DFT-PBEsol predicts that an atomically thin sheet of WS2 (both in-plane lattice constants changed by -0.5%) (remark: without LO-TO splitting) has a highest phonon wavenumber at q = 0 (without LO–TO splitting) of 441 1/cm.
DFT (r2SCAN) predicts that HfSiO4 (F-43m) (+2.4% [110] uniaxial strain, lateral dimensions fixed) (remark: without LO-TO splitting) has a highest phonon wavenumber at q = 0 (without LO–TO splitting) of 1048 1/cm. Experimentally, unstrained HfSiO4 (I41/amd) has a highest zone-centre phonon of 1022 cm⁻¹ (powder, Raman spectroscopy).
DFT-PBEsol predicts that LaNi4Ag (F-43m) (remark: without LO-TO splitting) has a highest phonon wavenumber at q = 0 (without LO–TO splitting) of 279 1/cm.
MACE-MPA-0+D3(BJ) (machine-learned potential) predicts that S2As2O9 (P2_1/c) (P = 2 GPa) (remark: without LO-TO splitting) has a highest phonon wavenumber at q = 0 (without LO–TO splitting) of 1222 1/cm.
r²SCAN+D3(BJ) gives C12H16NiO2S8 (P-1) (P = 4 GPa) (remark: without LO-TO splitting) a highest phonon wavenumber at q = 0 (without LO–TO splitting) of 3157 1/cm.
DFT-PBEsol predicts that Ru4Co2PtNi (Amm2) (remark: without LO-TO splitting) has a highest phonon wavenumber at q = 0 (without LO–TO splitting) of 265 1/cm.
SevenNet-0 (machine-learned potential) predicts that CoPt7 (Fm-3m) (remark: without LO-TO splitting) has a highest phonon wavenumber at q = 0 (without LO–TO splitting) of 140 1/cm.
DFT-PBEsol gives RbAuTeSe2 (C2/c) (remark: without LO-TO splitting) a highest phonon wavenumber at q = 0 (without LO–TO splitting) of 229 1/cm.
PET-OMat-S (machine-learned potential) gives Fe7Co3PdNi3 (P4mm) (remark: without LO-TO splitting) a highest phonon wavenumber at q = 0 (without LO–TO splitting) of 273 1/cm.
DFT (r2SCAN) predicts that Pt3Rh2Al (Cmmm) (remark: without LO-TO splitting) has a highest phonon wavenumber at q = 0 (without LO–TO splitting) of 296 1/cm.
PET-OMat-S (machine-learned potential) predicts that Cu13Co2 (C2/m) (remark: without LO-TO splitting) has a highest phonon wavenumber at q = 0 (without LO–TO splitting) of 247 1/cm.
MACE-MPA-0 (machine-learned potential) predicts that Ti5C4N (Immm) (remark: without LO-TO splitting) has a highest phonon wavenumber at q = 0 (without LO–TO splitting) of 668 1/cm.
DFT (r2SCAN) predicts that beta-BaCu2S2 (shear strain of +3.6% between the [001] and [100] directions) (remark: doubtful: the differences between the cells may be largely numerical noise or rounding; without LO-TO splitting) has a highest phonon wavenumber at q = 0 (without LO–TO splitting) of 298 1/cm.
DFT-PBEsol predicts that Sr2WO4 (I4/mmm) (remark: without LO-TO splitting) has a highest phonon wavenumber at q = 0 (without LO–TO splitting) of 733 1/cm.
DFT (LDA) gives VAu5As (P4/mmm) (remark: not the ground state; without LO-TO splitting) a highest phonon wavenumber at q = 0 (without LO–TO splitting) of 196 1/cm.
DFT-PBEsol gives Ag2CdCl4 (C2/m) (remark: without LO-TO splitting) a highest phonon wavenumber at q = 0 (without LO–TO splitting) of 259 1/cm.
DFT-PBEsol gives NaPb3Ta2O9 (P-3m1) (remark: without LO-TO splitting) a highest phonon wavenumber at q = 0 (without LO–TO splitting) of 833 1/cm.
DFT-PBEsol gives LaNiBi2 (P4/nmm) (remark: without LO-TO splitting) a highest phonon wavenumber at q = 0 (without LO–TO splitting) of 162 1/cm.
PET-OMAD-S+D3(BJ) (machine-learned potential) gives C10H10Cl2HgN6O2 (P-1) (P = 3 GPa) (remark: without LO-TO splitting) a highest phonon wavenumber at q = 0 (without LO–TO splitting) of 3307 1/cm.
SevenNet-l3i5 (machine-learned potential) gives Pb2HgSe2Cl2 (C2/m) (remark: without LO-TO splitting) a highest phonon wavenumber at q = 0 (without LO–TO splitting) of 230 1/cm.
PET-OMat-S (machine-learned potential) gives WNi8 (I4/mmm) (remark: without LO-TO splitting) a highest phonon wavenumber at q = 0 (without LO–TO splitting) of 287 1/cm.
CHGNet 0.3.0+D3(BJ) (machine-learned potential) predicts that C18H8B2N4O4 (P-1) (P = 1 GPa) (remark: without LO-TO splitting) has a highest phonon wavenumber at q = 0 (without LO–TO splitting) of 3271 1/cm.
SevenNet-l3i5 (machine-learned potential) gives Ir3Cu5 (P4mm) (remark: without LO-TO splitting) a highest phonon wavenumber at q = 0 (without LO–TO splitting) of 213 1/cm.
SevenNet-0 (machine-learned potential) predicts that Zn2Pd3Pt3 (Pmmm) (remark: without LO-TO splitting) has a highest phonon wavenumber at q = 0 (without LO–TO splitting) of 177 1/cm.